When CaIn [Pm-3m] is calculated with r2SCAN+rVV10, the atomic volume is 27.8 Å^3/atom. We ran r2SCAN on beta-SrNH and found that its atomic volume is 13.9 Å^3/atom. When MgSeO3 [Pnma] is calculated with r2SCAN+rVV10, the atomic volume is 11.2 Å^3/atom. When hexagonal WC [P-6m2] is calculated with r2SCAN+rVV10, the atomic volume is 10.4 Å^3/atom. Experimentally, WC (P-6m2) has a volume of 10.32 Å³/atom (diffraction). We ran r2SCAN on Nb5Se2S2 [C2/m] and found that its atomic volume is 18.0 Å^3/atom. When Zr2GeAsTe2 [P-4m2] is calculated with r2SCAN+rVV10, the atomic volume is 23.7 Å^3/atom. When PdAu6 [R-3m] is calculated with r2SCAN, the atomic volume is 17.2 Å^3/atom. We ran r2SCAN on ZrAuZn4 [P6/mmm] and found that its atomic volume is 16.0 Å^3/atom. We ran r2SCAN on AgAl16Ti7O40 [Fmm2] and found that its atomic volume is 10.2 Å^3/atom. We ran PBEsol on Mg2ZrIr3 [Cmmm] and found that its atomic volume is 15.6 Å^3/atom. We ran r2SCAN on Li2CdIn [F-43m] and found that its atomic volume is 19.0 Å^3/atom. When permingeatite (Cu3SbSe4) is calculated with r2SCAN+rVV10, the atomic volume is 22.3 Å^3/atom. In experiments on it, the volume is 22.59 Å³/atom (diffraction). When Ir3Ga5 [P-4n2] is calculated with r2SCAN, the atomic volume is 15.1 Å^3/atom. Experiment gives it a volume of 15.05 Å³/atom (diffraction). When ErNiO3 [P21/c] is calculated with r2SCAN+U, the atomic volume is 10.4 Å^3/atom. As measured, it has a volume of 10.52 Å³/atom (diffraction). We ran r2SCAN+rVV10 on LaBi3Te6 [R3m] and found that its atomic volume is 36.1 Å^3/atom. When MoFe2B4 [Immm] is calculated with r2SCAN, the atomic volume is 8.4 Å^3/atom. In experiments on it, the volume is 8.47 Å³/atom (diffraction).